CrNi2O8W (space group Pmma, no. 51) by DFT-r2SCAN => site magnetic moment (max.) 1.63 Bohr magnetons, magnetisation μ0M 0.00 T, energy of the lowest non-ferromagnetic order relative to the ferromagnetic state -9 meV per magnetic atom
FeKO4Pt (space group P2/m, no. 10) by r²SCAN+U => site magnetic moment (max.) 4.03 Bohr magnetons, magnetisation μ0M 0.00 T, energy of the lowest non-ferromagnetic order relative to the ferromagnetic state -2 meV per magnetic atom
Bi2FeScO6 (space group P21) by DFT-r2SCAN => site magnetic moment (max.) 3.80 Bohr magnetons, magnetisation μ0M 0.00 T, energy of the lowest non-ferromagnetic order relative to the ferromagnetic state -51 meV per magnetic atom
Co4FeMn3 (space group P4/mmm, no. 123) by DFT-r2SCAN => site magnetic moment (max.) 3.13 Bohr magnetons, magnetisation μ0M 2.17 T, magnitude of the spin polarisation of the Fermi-level density of states 79 %, energy of the lowest non-ferromagnetic order relative to the ferromagnetic state 86 meV per magnetic atom
vanadium dioxide (space group P21/c, no. 14) by SCAN => site magnetic moment (max.) 0.79 Bohr magnetons, magnetisation μ0M 0.36 T, energy of the lowest non-ferromagnetic order relative to the ferromagnetic state 15 meV per magnetic atom
LaMnBiO (space group P4/nmm) by DFT-HSE06 => site magnetic moment (max.) 4.42 Bohr magnetons, magnetisation μ0M 0.00 T
Al3Ge5Mo4 (space group Pm, no. 6) by DFT-r2SCAN (remark: the magnetic order is undecided) => site magnetic moment (max.) 0.23 Bohr magnetons, magnetisation μ0M 0.00 T, magnitude of the spin polarisation of the Fermi-level density of states 0.00 %, energy of the lowest non-ferromagnetic order relative to the ferromagnetic state -1 meV per magnetic atom
MnPd3 (space group P63/mmc) by DFT-r2SCAN => site magnetic moment (max.) 4.21 Bohr magnetons, magnetisation μ0M 0.98 T, magnitude of the spin polarisation of the Fermi-level density of states 68 %, energy of the lowest non-ferromagnetic order relative to the ferromagnetic state 12 meV per magnetic atom; vs experiment: MnPd3 (tetragonal, I4/mmm): ordered moment = 4.1 μB (for Mn, 77 K)
B6Co20Ta3 (space group Fm-3m, no. 225) by DFT-r2SCAN => site magnetic moment (max.) 1.44 Bohr magnetons, magnetisation μ0M 0.92 T, magnitude of the spin polarisation of the Fermi-level density of states 65 %, energy of the lowest non-ferromagnetic order relative to the ferromagnetic state 28 meV per magnetic atom
O31Ti16 (space group Cm, no. 8) by r²SCAN+U => site magnetic moment (max.) 0.56 Bohr magnetons, magnetisation μ0M 0.00 T, energy of the lowest non-ferromagnetic order relative to the ferromagnetic state -1 meV per magnetic atom
Fe15Ga2Y2 (space group R-3m, no. 166) by DFT-r2SCAN => site magnetic moment (max.) 2.83 Bohr magnetons, magnetisation μ0M 1.64 T, magnitude of the spin polarisation of the Fermi-level density of states 46 %, energy of the lowest non-ferromagnetic order relative to the ferromagnetic state 146 meV per magnetic atom
AlCoFe4Si4 (space group R3m, no. 160) by DFT-r2SCAN (remark: the magnetic order is undecided) => site magnetic moment (max.) 0.42 Bohr magnetons, magnetisation μ0M 0.00 T, magnitude of the spin polarisation of the Fermi-level density of states 0.00 %, energy of the lowest non-ferromagnetic order relative to the ferromagnetic state -2 meV per magnetic atom
β-MnO2 (space group P42/mnm) by r²SCAN+U => site magnetic moment (max.) 2.52 Bohr magnetons, magnetisation μ0M 0.00 T, energy of the lowest non-ferromagnetic order relative to the ferromagnetic state -31 meV per magnetic atom; vs experiment: ordered moment = 2.34 μB (rutile, for Mn, neutron scattering)
ThVO3 (space group Pnma) by r²SCAN+U => site magnetic moment (max.) 2.08 Bohr magnetons, magnetisation μ0M 0.00 T, energy of the lowest non-ferromagnetic order relative to the ferromagnetic state -43 meV per magnetic atom
CrS4SnTl (space group Pm, no. 6) by r²SCAN+rVV10 => site magnetic moment (max.) 2.75 Bohr magnetons, magnetisation μ0M 0.00 T, energy of the lowest non-ferromagnetic order relative to the ferromagnetic state -20 meV per magnetic atom
MnO2Sr (space group R-3m, no. 166) by r²SCAN+U => site magnetic moment (max.) 4.35 Bohr magnetons, magnetisation μ0M 0.00 T, energy of the lowest non-ferromagnetic order relative to the ferromagnetic state -2.3 meV per magnetic atom